When BaSrHf2O6 (space group Pmm2) (+1.2% uniaxial strain along [001]) is calculated with PBEsol, the theoretical energy gap is 3.4 eV.
When SnBi2Te4 (space group R-3m) is calculated with rev-vdW-DF2, the electron effective mass m* is 0.11 m_0.
We ran r²SCAN on half-Heusler BiCoZr and found that its V/N is 20 A^3/atom.
We ran PBEsol on the scandium indium oxide ScIn3O6 (space group R3) and found that its lattice parameter along the a axis is 5.464 Å, its unit-cell edge length c is 14.50 Å, its mass density is 6.449 g/cc and its average nearest-neighbour interatomic distance is 2.104 Å.
We ran optB86b-vdW on the strontium niobium titanium oxide Sr2NbTiO6 (space group P4/mmm) (at 4 GPa) and found that its density of states N(E) averaged over approximately EF ± 0.2 eV is 0.188 states/eV per atom.
When Fe3Pd intermetallic (space group P-3m1) is calculated with EAM (force field), the VRH shear modulus G is 41.77 GPa, the E_VRH is 112.8 GPa, the c11 is 191.9 GPa, the c12 is 121.0 GPa, the c13 is 72.80 GPa and the c33 is 212.1 GPa.
We ran r²SCAN on Sn2Pb3Se2Te3 (space group I4mm) (-1.5% uniaxial strain along [110]) and found that its electron effective mass m* is 0.20 m_0.
When the iron nickel silver oxide FeNi4Ag3O8 (space group C2/m) is calculated with PBE+U, the maximum local spin moment is 4.210 μB.
When AlGaIn2As2P2 (space group Pmm2) is calculated with r²SCAN, the electron effective mass m* is 0.12 m_0.
When ScLaSi2O7 (space group C2) (at 16 GPa) is calculated with PBE, the V/N is 12 A^3/atom.
When spinel cadmium aluminum oxide (space group Fd-3m) (+1.6% uniaxial strain along [001], other dimensions held) is calculated with GLLB-SC, the electron effective mass m* is 0.36 m_0.
When wurtzite CdO (space group P63mc) is calculated with PBEsol, the V/N is 16 A^3/atom. When CdO (Fm-3m) is measured, the volume is 12.94 Å³/atom (diffraction).
We ran PBE+D4 on a free-standing 2D crystal of bismuth trisulfide and found that its theoretical energy gap is 1.5 eV.
When NiFe2Co intermetallic (space group P-6m2) is calculated with PET-OMat-S (machine-learned potential), the formation energy from the elements is 0.0 eV per atom.
When the lead tin telluride PbSnTe2 (space group P4/mmm) (+1.6% uniaxial strain along [001]) is calculated with r²SCAN, the lattice parameter along the a axis is 4.564 Å, the unit-cell edge length c is 6.561 Å, the mass density is 7.061 g/cc, the average nearest-neighbour interatomic distance is 3.227 Å, the min. Pb–1NN distance is 3.227 Å and the d_max from Pb to its first coordination shell is 3.281 Å.
We ran PBEsol on ordered Si0.5Ge0.5 (space group R3) and found that its bulk modulus B is 82 GPa.